{"compound": "Fr2I6InSc", "space_group": "Fm-3m", "method": "DD-RSH-CAM", "calculated minimum direct energy gap [eV]": 3.595}
{"compound": "Re3FeB4", "space_group": "Pm", "method": "r2SCAN", "total magnetic moment per atom [μB per atom]": 0.4}
{"compound": "Ge4Sc3Y", "space_group": "Cm", "method": "LDA", "remark": "doubtful: it includes the strain energy of another functional's geometry", "ΔHf [eV atom⁻¹]": -0.9}
{"compound": "AgCu2SbTe4", "space_group": "I-42m", "system": "under biaxial strain of -1.5% in the (110) plane", "method": "MACE-MPA-0 (machine-learned potential)", "softest optical mode frequency at q = 0 (negative if unstable) [cm-1]": 37.33}
{"compound": "AlHfPtRh", "space_group": "I-4m2", "method": "HSE06", "ΔHf [eV atom⁻¹]": -1.2}
{"compound": "ordered Ba2Sb0.5P0.5", "space_group": "P4/mmm", "method": "LDA", "ΔHf [eV atom⁻¹]": -0.9}
{"compound": "BiLu2O6P", "space_group": "R3m", "method": "r2SCAN", "static k value": 9}
{"compound": "delafossite AgInO2", "space_group": "R-3m", "method": "PBEsol", "remark": "doubtful: it relaxed to a cell whose proportions differ from the given one's by over 8%", "K0 [GPa]": 124}
{"compound": "BeCaTe3Zn", "space_group": "P3m1", "method": "r2SCAN", "ΔHf [eV atom⁻¹]": -0.8}
{"compound": "MnPd2PtO6", "space_group": "Cmmm", "system": "-0.75% biaxial strain in the (001) plane", "method": "PBEsol+DMFT", "largest paramagnetic-state d-shell local moment at long times [μB]": 4.795, "largest equal-time local magnetic moment of any d shell [μB]": 4.816}
{"compound": "MgGaAlSeSTe2", "space_group": "P1", "system": "+0.5% biaxial strain in the (010) plane", "method": "LDA", "calculated minimum direct energy gap [eV]": 1.750}
{"compound": "double perovskite Ba2ScNbO6", "space_group": "Fm-3m", "method": "PBEsol", "static k value": 53, "experimental value": "Ba2ScNbO6 (phase not stated): static permittivity 35.7 (ceramic, microwave)"}
{"compound": "Mo5W", "space_group": "C2/m", "method": "r2SCAN", "softest optical mode frequency at q = 0 (negative if unstable) [cm-1]": 145.8}
{"compound": "ordered ScSe0.5Te0.5", "space_group": "R-3m", "method": "MACE-MPA-0 (machine-learned potential)", "remark": "without LO-TO splitting", "highest phonon wavenumber at q = 0 (without LO–TO splitting) [cm-1]": 207}
{"compound": "CuNiTe", "space_group": "F-43m", "method": "HSE06", "volume per atom [Å^3/atom]": 16}
{"compound": "ordered In0.5Ga0.5N", "space_group": "P-4m2", "method": "r2SCAN", "GH [GPa]": 76.01, "E_Hill [GPa]": 197.4, "highest Gamma-point phonon wavenumber of the calculated cell [cm-1]": 627.7, "ΔE_mix vs. F-43m GaN and F-43m InN [meV per atom]": 51.47, "νH": 0.299, "longitudinal acoustic velocity (polycrystalline average) [km s⁻¹]": 6.345}
{"compound": "AsCrS4", "space_group": "C2/m", "method": "MS-PBEl", "average DOS within approximately ±0.2 eV of the Fermi level [states/eV per atom]": 0.372, "electron spin polarization in an energy window around EF [%]": 56.73, "largest local spin magnetic moment μ_spin [μB]": 2.721}
{"compound": "CdMg4O6Zn", "space_group": "P-3m1", "method": "PBEsol", "K0 [GPa]": 160}
{"compound": "ordered Sc0.5In0.5N", "space_group": "R3m", "method": "r2SCAN", "remark": "without LO-TO splitting", "highest phonon wavenumber at q = 0 (without LO–TO splitting) [cm-1]": 644}
{"compound": "Ir4Mg3Zr", "space_group": "P4/mmm", "system": "in the Mg3TaIr4 lattice", "method": "PBEsol", "phonon resistivity ρph perpendicular to c at T = 300 K [micro-ohm cm]": 4.691, "ρph(300 K) along c [micro-ohm cm]": 3.973, "electron-phonon coupling parameter": 0.147, "conduction-electron mean free path at 300 K [nm]": 26.50}
{"compound": "Cd4HgSTe4", "space_group": "R3m", "method": "PBEsol", "remark": "without LO-TO splitting", "highest phonon wavenumber at q = 0 (without LO–TO splitting) [cm-1]": 263}
{"compound": "CdMnTe2", "space_group": "P-4m2", "method": "HSE06", "ρ [g/cc]": 5.157, "mean nearest-neighbour (NN) spacing [Å]": 2.789, "mean interatomic distance between cadmium and its 4 nearest neighbouring atoms [Å]": 2.841, "mean interatomic distance between manganese and its 4 nearest neighbouring atoms [Å]": 2.772}
{"compound": "MgPtTiZn", "space_group": "F-43m", "method": "r²SCAN+SOC", "volume per atom [Å^3/atom]": 15}
{"compound": "AuBaScTe3", "space_group": "P21/m", "method": "PET-OMAD-S (machine-learned potential)", "ΔHf [eV atom⁻¹]": -1.1}
{"compound": "Nb2Mo3", "space_group": "R-3m", "method": "PET-OMAD-S (machine-learned potential)", "volume per atom [Å^3/atom]": 16}
{"compound": "BrH3S", "space_group": "R3m", "system": "uniaxially strained by -3% along [1-100]", "method": "optB88-vdW", "calculated minimum direct energy gap [eV]": 4.896}
{"compound": "AsBiK2Li4", "space_group": "Pmm2", "method": "PBEsol", "longitudinal acoustic velocity (polycrystalline average) [km s⁻¹]": 3.270, "polycrystalline shear wave velocity [km s⁻¹]": 1.909, "Debye temperature ΘD from the average sound velocity [K]": 214.0}
{"compound": "ordered LaTe0.5S0.5", "space_group": "P63/mmc", "method": "PET-MAD-S 1.6 (machine-learned potential)", "GH [GPa]": 27.48, "E_Hill [GPa]": 72.42, "single-crystal elastic constant C11 [GPa]": 86.77, "single-crystal elastic constant C12 [GPa]": 48.30, "single-crystal elastic constant C13 [GPa]": 56.51, "single-crystal elastic constant C33 [GPa]": 106.9}
{"compound": "AgC2N2Na", "space_group": "R-3m", "method": "GAM", "volume per atom [Å^3/atom]": 19, "experimental value": "AgC2N2Na (C2/c): volume 17.61 Å³/atom (diffraction)"}
{"compound": "Cd4Mg2SSe4Te", "space_group": "C2/m", "system": "under biaxial strain of -0.75% in the (001) plane", "method": "N12", "softest optical mode frequency at q = 0 (negative if unstable) [cm-1]": -54.96}
{"compound": "YFI2", "space_group": "P63/mmc", "method": "rVV10", "calculated energy band gap [eV]": 2.5}
{"compound": "calcium peroxide", "space_group": "Cmcm", "system": "in the SrO2 lattice", "method": "HSE06", "remark": "without LO-TO splitting", "highest phonon wavenumber at q = 0 (without LO–TO splitting) [cm-1]": 904}